DFT results

With DFT-PBEsol, we obtain for Ga₃In₂N₅ (R3m) (ε_biax = -1.2% in the (0001) plane) a unit-cell edge length a of 3.273 Å, a c of 41.23 Å, a crystallographic density Dx of 6.626 g cm⁻³, an average nearest-neighbor distance of 1.984 Å, a distance from gallium to the closest atom in its first coordination shell of 1.913 Å and a maximum first-shell Ga–neighbour separation r_max of 1.992 Å. With PET-MAD-S 1.6 (machine-learned potential), we obtain for ScZn2Te3F (P-6m2) a stiffness matrix element C44 of 9.10 GPa. With DFT-PBE, we obtain for a 2D form of W₂Se₃S (+2% uniaxial strain along the shortest lattice vector) a unit-cell edge length a of 6.701 Å, a b-axis lattice constant of 11.34 Å, an average nearest-neighbor distance of 2.481 Å, a geometric thickness (center to center of the outermost atoms) of 3.432 Å, a distance from tungsten to the closest atom in its first coordination shell of 2.409 Å and a maximum first-shell W–neighbour separation r_max of 2.567 Å. With MEAM (force field), we obtain for fcc Ca (Fm-3m) (-3% uniaxial strain along [001]) an average volume per atom of 43.2 Å³ per atom. Experimentally, unstrained Ca (Fm-3m) has a volume of 43.34 Å³/atom (diffraction). With DFT-PBEsol, we obtain for NbRuBa₂O₆ (P4/mmm) (ε_biax = +3% in the (110) plane) a net spin moment of 0.11 μ_B/atom. With DFT-PBEsol, we obtain for Fe₃Ru₃La₂Si₄ (P2/m) an electronic density of states near the Fermi level (within about 0.4 eV) of 0.853 states/eV per atom, an electron spin polarization in an energy window around EF of -41.79 % and a largest single-site spin moment (m_max) of 1.381 μB. Calculations on Au₂Ge (P6₃/mmc) with DFT-PBEsol yield a formation enthalpy of 0.07 eV per atom. With DFT-PBE, we obtain for MoZrCN (P4/mmm) an average volume per atom of 11.3 Å³ per atom. With DFT-PBE, we obtain for TaTiO₄ (P-4m2) (cell parameters taken from YTaO₄) a net spin moment of 0.15 μ_B/atom. With DFT-PBEsol, we obtain for SrMgHfZrO6 (Pmm2) (at 8 GPa) a maximum first-shell Mg–neighbour separation r_max of 2.075 Å and a dilatation ΔV/V of -5.178 %. With DFT (r2SCAN), we obtain for AlBAs₂ (R3m) (cell parameters taken from GaBAs₂) an average nearest-neighbor distance of 2.175 Å and an average Al-site bond length (4 nearest neighbors) of 2.371 Å. Calculations on NiCu3 (Pmmm) with DFT (LDA) yield an average volume per atom of 10.6 Å³ per atom. Calculations on Pd₂Ca₂Ge (Fdd2) (ε_biax = +0.5% in the (100) plane) with DFT-PBEsol yield an average volume per atom of 21.1 Å³ per atom. With revPBE+D3(BJ), we obtain for Mg₂SSe (P-4m2) (remark: doubtful: the cell isn't fully relaxed) a calculated VBM–CBM gap of 2.92 eV. With rev-vdW-DF2, we obtain for Sb₄NI (P3m1) a crystallographic density Dx of 6.623 g cm⁻³, an average nearest-neighbor distance of 2.790 Å, a unit-cell edge length a of 3.880 Å, a c of 24.15 Å and an average Sb-site bond length (3 nearest neighbors) of 2.768 Å. Calculations on vacancy-ordered double perovskite cesium hexachlorostannate (ε_biax = -2% in the (001) plane) with DFT-PBE yield an average volume per atom of 33.6 Å³ per atom. As measured, unstrained Cs2SnCl6 (Fm-3m) has a volume of 30.78 Å³/atom (diffraction).